Calculated properties

formula & space group & system & method & bulk modulus K [GPa] & measured \\
\hline
Ge$_6$Rh$_7$Sc$_4$ & Im$\bar{3}$m & - & r2SCAN meta-GGA & 166 & - \\
CuAl2-type BFe$_2$ & - & - & r2SCAN meta-GGA & 240 & bulk modulus = 235 GPa (powder, X-ray diffraction in a diamond anvil cell) \\
Al2AsP & P-4m2 & - & r²SCAN+rVV10 & 85 & - \\
Sr3Cd2Sb4 & C2/m & - & r2SCAN meta-GGA & 37 & - \\
Al$_3$TcTh$_2$ & P6$_3$/mmc & - & r2SCAN meta-GGA & 107 & - \\
ordered Mg$_{0.5}$Hg$_{0.5}$Te & I$\bar{4}$2d & - & r²SCAN+rVV10 & 41 & - \\
Ga$_4$O$_9$Sr$_3$ & P$\bar{1}$ & - & r2SCAN meta-GGA & 82 & - \\
Ba$_2$O$_4$Ta & I4/mmm & - & r2SCAN meta-GGA & 124 & - \\
tetragonal Mo5Si3 & I4/mcm & - & r2SCAN meta-GGA & 256 & bulk modulus = 242 GPa (single crystal, average of single-crystal elastic constants) \\
BLa$_2$Pt$_8$ & Amm2 & - & r2SCAN meta-GGA & 178 & - \\
CuNbO3 & C2/m & - & r²SCAN+U & 54 & - \\
SrTh3Bi4 & Cmmm & - & r2SCAN meta-GGA & 61 & - \\
GeMgO$_6$Te & P$\bar{3}$1c & - & r2SCAN meta-GGA & 138 & - \\
RbAg2FeV2O8 & P-3 & - & r²SCAN+U & 96 & - \\
double perovskite Ba$_2$O$_6$SbSc & - & - & r2SCAN meta-GGA & 154 & - \\
FeCu & P4/mmm & - & r2SCAN meta-GGA & 163 & - \\
La2Fe2Co15 & R-3m & - & r2SCAN meta-GGA & 134 & - \\
PbNiF6 & R-3 & - & r2SCAN meta-GGA & 32 & - \\
ilmenite-type AsLiO$_3$ & R$\bar{3}$ & - & r2SCAN meta-GGA & 105 & - \\
Cu$_3$K$_3$P$_2$ & R$\bar{3}$m & - & r2SCAN meta-GGA & 30 & - \\
GaIr$_2$SiSr & P4/nmm & - & r2SCAN meta-GGA & 146 & - \\
anti-Ruddlesden-Popper OSb$_2$Sr$_4$ & I4/mmm & - & r2SCAN meta-GGA & 45 & - \\
α-FeNaO$_2$ & R$\bar{3}$m & - & r²SCAN+U & 128 & - \\
HgOZr$_3$ & Cmcm & - & r2SCAN meta-GGA & 145 & - \\
Cr$_4$RuV$_5$ & P4/mmm & non-spin-polarized & r2SCAN meta-GGA & 246 & - \\
Ca$_2$IN & P6$_3$/mmc & - & r2SCAN meta-GGA & 56 & - \\
O$_4$TiV$_2$ & Fd$\bar{3}$m & - & r²SCAN+U & 181 & - \\
H6SiC3ONF5 & Pnma & - & r2SCAN meta-GGA & 6 & - \\
Ca$_5$FSi$_3$ & I4/mcm & - & r2SCAN meta-GGA & 49 & - \\
AgAu$_3$In & P2$_1$/m & - & r2SCAN meta-GGA & 116 & - \\
As$_4$CaTh$_3$ & Pm$\bar{3}$m & - & r2SCAN meta-GGA & 93 & - \\
Be$_{15}$Cu$_2$Ti$_2$ & R$\bar{3}$m & - & r2SCAN meta-GGA & 136 & - \\